Computed values

PBE+D3(BJ) gives a 2D form of NbMoS4 (space group Cm) (1L nanosheet) an E_vac − E_F of 6.0 eV.
DFT-PBEsol gives a (100) slab of Sb2Te3 (space group Immm) (8.6-Å-thick slab) (remark: doubtful: the cells may differ in a second way, such as a distortion that only some of them made, so their differences needn't come from the stated change) an E_vac − E_F of 4.4 eV. Measurements on Sb2Te3 (R-3m) find a work function of 4.45 eV (bulk material).
DFT-HSE06 gives a (110) slab of RuGe (space group Pm-3m) (17.2-Å-thick slab) an E_vac − E_F of 5.0 eV.
BLYP predicts that a (100) thin film of MoPt (~11 Å thick ({0001} of the parent hexagonal lattice), outermost Mo replaced by Re) has an E_vac − E_F of 4.7 eV.
DFT-PBEsol predicts that a (100) slab of Hf3Ge2 (space group P4/mbm) (10.6-Å-thick slab) has an E_vac − E_F of 3.9 eV.
r²SCAN+D4 gives the (11-20) surface of Si3C (space group P3m1) (5.1 Å film) an E_vac − E_F of 5.3 eV.
DFT-PBE predicts that the (100) surface of ScTaGa2Si2 (space group C2) (4.5 Å film) has an E_vac − E_F of 4.2 eV.
revPBE predicts that a (100) film of HfTiSi2 (about 7 Å thick (on the ordered crystal's own axes)) has an E_vac − E_F of 3.4 eV.
DFT-PBE gives a (11-20) slab of MgZrN2 (space group R-3m) (4.8-Å-thick slab) an E_vac − E_F of 3.5 eV.
DFT-PBE gives a (001) slab of B1 ZrN (11.5-Å-thick slab) an E_vac − E_F of 2.3 eV. As measured, ZrN (Fm-3m) has a work function of 3.9 eV.
DFT-PBEsol predicts that the (110) surface of WGeSi (space group I4mm) (4.6 Å film) has an E_vac − E_F of 4.6 eV.
DFT-PBE gives a (010) thin film of Ta2O5 (thickness ~13 Å, S replacing the outermost O atoms) an E_vac − E_F of 4.3 eV.
DFT-PBE gives a (010) slab of Ag2CuSn (space group P21/m) (4.6-Å-thick slab) an E_vac − E_F of 4.3 eV.
DFT-PBE predicts that a (111) slab of Pd (18.2-Å-thick slab) has an E_vac − E_F of 5.2 eV. When it is measured, the work function is 5.55 eV ((111) face).
DFT (LDA) gives a (110) slab of RuRhAl2 (space group P4/mmm) (6.3-Å-thick slab) an E_vac − E_F of 5.0 eV.
DFT-PBE gives the (110) surface of LiCaMg2 (space group P4/mmm) (7.7 Å film) an E_vac − E_F of 3.1 eV.
WC predicts that a (010) slab of WMoGeSi3 (space group Amm2) (6.8-Å-thick slab) has an E_vac − E_F of 4.4 eV.
RPBE predicts that a (100) slab of MnP-type PtSi (8.5-Å-thick slab) has an E_vac − E_F of 4.8 eV. When PtSi (Pnma) is measured, the work function is 4.97 eV.
DFT-PBEsol gives a (001) slab of orthorhombic NiGe (space group Pnma) (5.7-Å-thick slab) an E_vac − E_F of 4.4 eV.
DFT-r2SCAN gives a 2D form of ScSbSe2Te (space group R3m) (3 layers thick) (remark: doubtful) an E_vac − E_F of 5.9 eV.
DFT-PBEsol gives a (11-20) slab of RuIr (space group P-6m2) (5.4-Å-thick slab) an E_vac − E_F of 4.8 eV.
PBE+D3 gives a (110) thin film of MgAu (with a thickness of about 9 Å) an E_vac − E_F of 3.9 eV.
DFT-PBE gives a (0001) slab of WPb2 (space group P6222) (10.1-Å-thick slab) an E_vac − E_F of 4.2 eV.
DFT-PBEsol gives the (100) surface of MoSi2-type Ti2Pd (space group I4/mmm) (4.6 Å film) an E_vac − E_F of 3.8 eV.
DFT-PBE gives a (010) slab of LuRuB4 (space group Pbam) (17.1-Å-thick slab) an E_vac − E_F of 4.5 eV.
DFT (LDA) predicts that a (11-20) slab of TaNbC2 (space group R-3m) (9.4-Å-thick slab) has an E_vac − E_F of 4.2 eV.
DFT-PBEsol predicts that a (110) slab of half-Heusler HfNiSi (10.1-Å-thick slab) has an E_vac − E_F of 4.1 eV.
optB88-vdW gives a sheet of Ti2Te2P (space group R-3m) (3 layers) an E_vac − E_F of 5.1 eV.
DFT-PBE predicts that the (10-10) surface of HfZr2CN2 (space group P-3m1) (8.4 Å film) has an E_vac − E_F of 3.6 eV.
DFT-r2SCAN gives a (110) slab of RhAl3 (space group P4/mmm) (6.1-Å-thick slab) an E_vac − E_F of 4.6 eV.
RPBE gives the (10-10) surface of PdTe2 (space group P-3m1) (17.7 Å film) an E_vac − E_F of 4.6 eV.
DFT-PBEsol predicts that a (100) thin film of MoO2 (thickness ~9 Å, Se replacing the outermost O atoms) has an E_vac − E_F of 4.9 eV.